First-principles data

[r2SCAN meta-GGA] cotunnite HfO2, (001) plane strained biaxially by +2.4%, remaining dimensions unchanged (remark: without LO-TO splitting): highest zone-center phonon = 678 cm-1 [experiment: unstrained HfO2 (P21/c): highest zone-centre phonon = 773 cm⁻¹ (Raman scattering)]
[DFT (PBEsol)] AlB3As4 (R3m), pressure: 10 GPa (remark: without LO-TO splitting): highest zone-center phonon = 724 cm-1
[r2SCAN meta-GGA] Sr3Sc2Cu2O5Se2 (I4/mmm) (remark: without LO-TO splitting): highest zone-center phonon = 748 cm-1
[HSE06 hybrid DFT] La3SnO (Pm-3m), biaxial ε_∥ = -1.6%, (001) plane (remark: without LO-TO splitting): highest zone-center phonon = 378 cm-1
[DFT (PBEsol)] Ti3Ag (Pm-3n), biaxial ε_∥ = -2%, (001) plane (remark: without LO-TO splitting): highest zone-center phonon = 311 cm-1
[PET-OMat-S (machine-learned potential)] TaNiCu2 (P4/mmm) (remark: without LO-TO splitting): highest zone-center phonon = 239 cm-1
[PET-OMat-S (machine-learned potential)] Ni5Sn (Cmmm) (remark: without LO-TO splitting): highest zone-center phonon = 260 cm-1
[MACE-MPA-0 (machine-learned potential)] ZrNbMoN3 (P6322) (remark: without LO-TO splitting): highest zone-center phonon = 512 cm-1